Calculated properties

In2GeTe (I-42d, #122), +1.6% biaxial strain in the (001) plane, other dimensions held by HSE06 => computed minimum direct energy gap 0.257 eV
BaMg2As2O8 (R-3, #148), at 1.5 GPa by DD-r2SCANH => computed minimum direct energy gap 7.676 eV
In3Al4Sb7 (R3m, #160) by SOGGA11 => computed minimum direct energy gap 0.587 eV
Mg2CuAlSe4 (I-42m, #121), +3% biaxial strain in the (100) plane by HSE06 => computed minimum direct energy gap 2.598 eV, strain energy 7.836 meV atom⁻¹, avg. in-plane stress (+ = tension) 1.701 GPa
ordered In0.25Al0.75P (P-43m, #215) by PBEsol => computed minimum direct energy gap 1.633 eV
YMoN3 (Ama2, #40), -1.5% biaxial strain in the (010) plane by MN15 => computed minimum direct energy gap 4.187 eV
1T-tin diselenide (P-3m1, #164) by SCAN0 => computed minimum direct energy gap 2.781 eV; vs lab value: smallest direct gap 1.62 eV (optical measurement)
BeCd2O3 (Imm2, #44), on the lattice of BeMg2O3 by r²SCAN => computed minimum direct energy gap 1.197 eV
moissanite-6H (silicon carbide), -1% biaxial strain in the (10-10) plane by r2SCAN+D4 => computed minimum direct energy gap 3.519 eV; vs lab value: unstrained SiC (cubic, F-43m): smallest direct gap 6.0 eV (300 K)
ordered Sn0.5Ge0.2Si0.3 (Imm2, #44) by HISS (remark: doubtful) => computed minimum direct energy gap 0.231 eV
CuAl2Se3I (Cm, #8) by r²SCAN => computed minimum direct energy gap 1.652 eV
Sr2AuO2Br (R-3m, #166), on the lattice of Sr2AuO2Cl by PBEsol => computed minimum direct energy gap 2.428 eV
Sr3Al2As4 (C2/c, #15) by HSEsol => computed minimum direct energy gap 1.753 eV
NaBeAs (P4/nmm, #129) by r²SCAN => computed minimum direct energy gap 1.835 eV
AuInS2 (P42/m, #84) by HSE06 => computed minimum direct energy gap 4.022 eV
GaAl2N3 (P4/nmm) by DD-r2SCANH => computed minimum direct energy gap 4.364 eV; vs lab value: GaAl2N3 (alloy, P63mc): band gap 4.87 eV (film, optical transmittance and reflectance)
MgAg2GeS4 (P-42m, #111), on the lattice of MgAg2SnS4 by LDA => computed minimum direct energy gap 0.356 eV
Sc2S3 (scandium(III) sulfide) (R-3c, #167) by HSE06 => computed minimum direct energy gap 2.801 eV; vs lab value: Sc2S3 (Fddd): band gap 2.8 eV
spinel cadmium aluminate by HSE06 => computed minimum direct energy gap 4.516 eV
Li4HgN2 (R-3m, #166) by HSE06 => computed minimum direct energy gap 2.186 eV
Li2AlGaI8 (C2, #5) by DD-PBE0 => computed minimum direct energy gap 4.881 eV
TiAs2O6F2 (P-3m1), on the lattice of HfAs2O6F2 by HSE06+D3 => computed minimum direct energy gap 3.991 eV
NaO (sodium peroxide) (P-62m, #189) by HSE12 => computed minimum direct energy gap 4.998 eV
GeSiC2 (P-6m2), +1.5% uniaxial strain along [1-100] by HSE06+D3(BJ) => computed minimum direct energy gap 2.385 eV
TeAsCl (P63mc, #186), -2.4% uniaxial strain along [1-100] by HSE06+D3 => computed minimum direct energy gap 1.959 eV, strain energy 3.560 meV atom⁻¹, uniaxial normal stress (compression negative) -1.760 GPa
4H-tin disulfide, +5.4% shear strain between [0001] and [1-100] by GW (G0W0@r2SCAN) => computed minimum direct energy gap 2.752 eV; vs lab value: unstrained SnS2 (CdI2 type, P-3m1): smallest direct gap 2.88 eV (single crystal, forbidden direct transitions, optical absorption)
BeZn3Te4 (P-43m, #215), -3% biaxial strain in the (001) plane by PBEsol => computed minimum direct energy gap 1.648 eV
MgCd2HgSe4 (I-42m, #121), +2.4% biaxial strain in the (001) plane, other dimensions held by DD-r2SCANH => computed minimum direct energy gap 1.708 eV
AlGeO3 (P-31m, #162) by LAK => computed minimum direct energy gap 4.152 eV
SrPbV2O8 (P-3, #147) by CAM-B3LYP+SOC => computed minimum direct energy gap 7.068 eV
MgBeGe2P4 (I-4, #82) by LDA (VWN) => computed minimum direct energy gap 1.228 eV
K3TeF (Pm-3m, #221) by TASK => computed minimum direct energy gap 5.208 eV